Computed values

At the PBEsol level, the (110) surface of HfZr2Cu (P4/mmm) (8.9 Å film) shows an electron work function of 3.9 eV. At the MS-PBEl level, a (110)-oriented surface of Al2GeTe (I-42d) (14.8 Å slab) (remark: doubtful: it includes the strain energy of another functional's geometry) shows a surface energy of 0.6 J/m². According to HSE06, a (100)-oriented surface of InSeTl (C2/m) (16.2 Å slab) (remark: doubtful: it includes the strain energy of another functional's geometry) has a surface energy of 0.2 J/m². At the rVV10 level, As4O3S (P1) shows a mass density of 4.103 g/cm³, a mean nearest-neighbour (NN) spacing of 1.939 Å, a lattice parameter a of 5.203 Å, a unit-cell parameter b of 5.204 Å, a lattice constant c of 6.204 Å and an average distance from S to its 2 nearest neighbors of 2.320 Å. According to r2SCAN, a neutral Se vacancy in a sheet of SbSe2 (48-atom cell) has a distance between the outermost atomic planes of 3.616 Å, an average nearest-neighbor outward relaxation at the defect site of 0.041 Å and a largest host-atom relaxation distance of 0.295 Å. At the PET-OMat-S (machine-learned potential) level, a (110)-oriented surface of Fe3Hf4Mn (P4/mmm) (11.0 Å slab) shows a surface energy of 2.1 J/m². At the r2SCAN level, AlB2-type B2W (P6/mmm) shows a cell volume per atom of 9 Å^3/atom. When it is measured, the volume is 8.03 Å³/atom (diffraction). At the PET-MAD-S 1.6 (machine-learned potential) level, Mo substituting for Ti (site 2 of 4) in Ti4Cu3Al (P4mm) (1 in 16) shows a substitution energy of 0.6 eV. At the DD-RSH-CAM level, the point defect V(S)⁰ (next to 3 Mg and 3 Sr) in MgS3Sr2 (P-3m1) (supercell of 24 atoms) shows a theoretical widest DOS gap near the Fermi level EF of 2.160 eV and a theoretical highest occupied to lowest unoccupied eigenvalue gap of 1.489 eV. At the HISS level, Cl2O2Pb2Sr (C2/m) shows a theoretical smallest valence-to-conduction band gap at the same k-point of 3.864 eV. According to r2SCAN+SOC, a (110)-oriented surface of Mo5Nb4Ti (P4/mmm) (9.0 Å slab) has a theoretical band-gap energy of 0.0 eV. At the HSE06 level, a (100)-oriented surface of IrOY3 (Cmcm) (5.5 Å slab) shows an average DOS within approximately ±0.2 eV of the Fermi level of 0.643 states/eV per atom.